Computed values

Compound; Symmetry; Case; Theory; Remark; Result; expt.
orthorhombic Fe5Ni6Ge(123) surface; Immm, orthorhombic; -; r²SCAN; on (123), next to Fe and Ni; energy of CH4's fragments side by side in r2SCAN -0.25 eV; -
HfNiGe; Pnma; -; r²SCAN; -; formation energy -0.8 eV per atom; -
triclinic Ca4AlTi3Si4O19F; P-1, triclinic; -; r²SCAN; -; "shear modulus 77 GPa; Young's modulus 194 GPa"; -
hexagonal LiBaP(10-11) surface; P63/mmc, hexagonal; -; r²SCAN; may be polar; surface energy 0.9 J/m²; -
monoclinic LaMoO4(010) surface; C2/c, monoclinic; -; r²SCAN; -; surface energy 0.7 J/m²; -
CaRh2B2; Fddd; (001) surface, slab: large; RPBE; -; adsorption energy of O by RPBE -0.57 eV; -
cubic MgPtIn(331) surface; F-43m, cubic; -; r²SCAN; -; surface energy 1.0 J/m²; -
trigonal Lu2CoGa3; P-3m1, trigonal; -; r²SCAN; -; "shear modulus 63 GPa; Young's modulus 155 GPa"; -
orthorhombic Ti2FeRu3Rh2B2(001) surface; Pbam, orthorhombic; slab: large; r²SCAN; -; adsorption energy of H by r2SCAN -0.891 eV; -
tetragonal Ta3Si; P42/n, tetragonal; -; r2SCAN+rVV10; -; "shear modulus 98 GPa; Young's modulus 257 GPa"; -
monoclinic Ti15MnSi16; Cm, monoclinic; -; r²SCAN; -; bulk modulus 149 GPa; -
half-Heusler MgAuSn(100) surface; F-43m, cubic; -; r²SCAN; -; work function 4.3 eV; -
Zn3Mn9O16; P-4m2; (001) surface; the study of adsorption in HSE06 (starting from r2SCAN's structures); -; adsorption energy of OH by HSE06 0.94 eV; -
CuZn2GaS4; I-4; -; r²SCAN; -; volume 19 Å³ per atom; CuZn2GaS4 (I-42m): volume 19.03 Å³/atom (299 K, diffraction)
monoclinic Ba2LaAg5S6(001) surface; C2/m, monoclinic; -; r2SCAN+rVV10; may be polar; surface energy 0.8 J/m²; -
Li2Sr2Nb3O10; I4/mmm; -; r²SCAN; -; "shear modulus 75 GPa; Young's modulus 187 GPa"; -